First-principles data

Calculations on the Ga2PSb(11-20) surface [R-3m, No. 166] (5.6 Å slab) with optB88-vdW yield a density of states within about 0.2 eV of the Fermi level of 0.583 states/eV per atom. With DFT-r2SCAN, we obtain for the Th3Ge2(101) surface [P4/mbm, No. 127] (7.3 Å slab) a density of states within about 0.2 eV of the Fermi level of 0.839 states/eV per atom. With DFT-PBEsol, we obtain for Ru (elemental ruthenium) a density of states within about 0.2 eV of the Fermi level of 0.805 states/eV per atom and a mean Fermi velocity of 6.706 10⁵ m/s. Calculations on VFe2Co [P4/mmm] with PW91 (remark: doubtful) yield a density of states within about 0.2 eV of the Fermi level of 0.994 states/eV per atom, a mean Fermi velocity of 2.287 10⁵ m/s, a spin polarisation near the Fermi level of -54.29 % and a largest spin moment on one atom of 1.982 μB. Calculations on fcc lanthanum metal with DFT-PBEsol yield a density of states within about 0.2 eV of the Fermi level of 1.762 states/eV per atom and a mean Fermi velocity of 4.677 10⁵ m/s. With DFT (LDA), we obtain for the rutile iridium(IV) oxide(100) surface (11.4 Å slab) a density of states within about 0.2 eV of the Fermi level of 0.755 states/eV per atom. With DFT-PBEsol, we obtain for the SnAgAu2(11-20) surface [P-6m2, No. 187] (8.4 Å slab) a density of states within about 0.2 eV of the Fermi level of 0.258 states/eV per atom. Calculations on the (110) surface of Cu [Fm-3m] (8.7 Å film) with WC yield a density of states within about 0.2 eV of the Fermi level of 0.281 states/eV per atom. With DFT (LDA), we obtain for FeNi [Pmmn, No. 59] a density of states within about 0.2 eV of the Fermi level of 1.081 states/eV per atom, a mean Fermi velocity of 2.418 10⁵ m/s, a spin polarisation near the Fermi level of -16.86 % and a largest spin moment on one atom of 2.325 μB. Experimentally, FeNi (alloy, Fm-3m) has an ordered moment of 2.6 μB (for Fe, neutron diffuse scattering). Calculations on a thin (11-20)-oriented layer of PtCo (~8 Å thick ({110} of the parent cubic lattice), outermost Co replaced by Ni) with DFT-PBE yield a density of states within about 0.2 eV of the Fermi level of 1.368 states/eV per atom, a spin polarisation near the Fermi level of -75.06 % and a largest spin moment on one atom of 1.993 μB. Calculations on Al2PtCo [Pmc21, No. 26] with DFT-PBEsol yield a density of states within about 0.2 eV of the Fermi level of 0.584 states/eV per atom. With DFT-r2SCAN, we obtain for the VLaLiO4(100) surface [P4/nmm, No. 129] (3.8 Å slab) a density of states within about 0.2 eV of the Fermi level of 0.244 states/eV per atom and a largest spin moment on one atom of 0.744 μB.